DFT results

HSE06@PBE run on alpha-germanium(IV) nitride finished: computed band gap = 3.38 eV
PET-OMat-S (machine-learned potential) run on AgGdPt2Zn2 (No. 44), -2.4% biaxial strain in the (001) plane finished: energy relative to the unstrained cell = 11.52 meV/atom, mean in-plane stress, positive in tension = -4.617 GPa
PBE run on In3PSb2 (No. 139), +0.8% uniaxial strain along [001] finished: volume = 26.7 Å³/atom
revTPSS run on face-centered cubic palladium finished: elastic constant C44 = 79.73 GPa, Poisson's ratio (Hill average) = 0.380, longitudinal speed of sound in a polycrystal = 4.794 km/s, transverse speed of sound in a polycrystal = 2.109 km/s, elastic Debye temperature = 290.0 K; vs measured: C44 = 71.7 GPa (fcc, 298 K), Poisson's ratio = 0.393 (polycrystal, 291 K, cast), longitudinal speed of sound = 4.64 km/s (cubic, 0 K), transverse speed of sound = 1900 m/s (fcc), Debye temperature = 275 K (from elastic constants, elastic constants extrapolated to 0 K)
PBEsol+D3 run on CdHgTe2 (No. 156), -1% uniaxial strain along [11-20] (remark: without LO-TO splitting) finished: top optical phonon = 162 cm-1
PBE run on tin(IV) sulfide (No. 122) finished: computed band gap = 1.90 eV; vs measured: SnS2 (P-3m1): band gap = 2.31 eV
LDA run on MnNiP (No. 189), -3.6% biaxial strain in the (0001) plane finished: density of states within about 0.2 eV of the Fermi level = 0.895 states/eV per atom, largest spin moment on one atom = 0.004 μB, mean in-plane stress, positive in tension = -5.922 GPa, spin polarisation near the Fermi level = -9.40 %
CHGNet 0.3.0+D3(BJ) (machine-learned potential) run on AgCoO2 (R-3m) finished: volume = 11.1 Å³/atom
GFN1-xTB (tight binding) run on Pb5SSeTe3 (No. 107) finished: lowest optical phonon at the zone centre (negative if imaginary) = -176.4 cm⁻¹
PBEsol run on Mn3Cd3O8 (C2/m) finished: lattice constant a = 10.83 Å, lattice constant b = 5.848 Å, lattice constant c = 6.292 Å, density = 6.250 g/cm³, mean distance to the nearest neighbour = 1.987 Å, β of the conventional cell = 122.8 °
SevenNet-l3i5 (machine-learned potential) run on InN5Sc4 (No. 12), -1% biaxial strain in the (001) plane finished: volume = 11.7 Å³/atom
PBEsol+SOC run on BiINb (No. 156) finished: density of states within about 0.2 eV of the Fermi level = 1.009 states/eV per atom, mean Fermi velocity = 2.621 10⁵ m/s
PBE+D3(BJ) run on Mo4S7Se (No. 156), at 1 GPa finished: computed band gap = 0.55 eV
HSE06@PBE run on Ge2SiN4 (P21/m), -1% uniaxial strain along [100] finished: computed band gap = 4.26 eV
HSE06 run on MnO8SnTa2 (No. 12), spins alternating (110) planes finished: net moment = 0.00 μB/atom
EAM (force field) run on AgCoCu (No. 156) (remark: not the ground state) finished: volume = 13.7 Å³/atom
PBEsol+D3(BJ) run on InNa2Sn (No. 216) finished: density of states within about 0.2 eV of the Fermi level = 0.559 states/eV per atom, mean Fermi velocity = 7.082 10⁵ m/s
rev-vdW-DF2 run on AlB3N2As2 (P3m1) finished: volume = 11.7 Å³/atom
LDA run on stannic oxide (No. 227) finished: lowest optical phonon at the zone centre (negative if imaginary) = -119.7 cm⁻¹, mean electronic relative permittivity = 2.647, long-wavelength refractive index (mean over directions) = 1.627, birefringence (extraordinary less ordinary index) = 0.000; vs measured: SnO2 (cassiterite (tetragonal), P42/mnm): size of the birefringence = 0.096; SnO2 (rutile, P42/mnm): electronic permittivity = 4 (directional average); SnO2 (tetragonal, P42/mnm): refractive index = 1.997 (293 K)
WC run on I2OSr2 (No. 65) finished: mean electron mass = 0.56 m_e
PBEsol run on GeSc2Se2Te2 (I-4m2), +3% uniaxial strain along [100] finished: lattice constant c = 11.41 Å, density = 5.213 g/cm³, mean distance to the nearest neighbour = 2.763 Å, shortest distance from Ge to its first shell of neighbours = 2.792 Å, longest distance from Ge to its first shell of neighbours = 2.915 Å, mean transverse strain = -0.308 %
PBE run on CaGe2S5Si (No. 8) finished: hole mass (harmonic mean over directions) = 0.455 m_e
r2SCAN run on tantalum mononitride (No. 194), -1.5% biaxial strain in the (0001) plane finished: strain normal to the (0001) plane = 0.568 %
LDA run on TaNiSi2 (I4/mmm), at 5 GPa finished: density of states within about 0.2 eV of the Fermi level = 0.724 states/eV per atom, mean Fermi velocity = 3.080 10⁵ m/s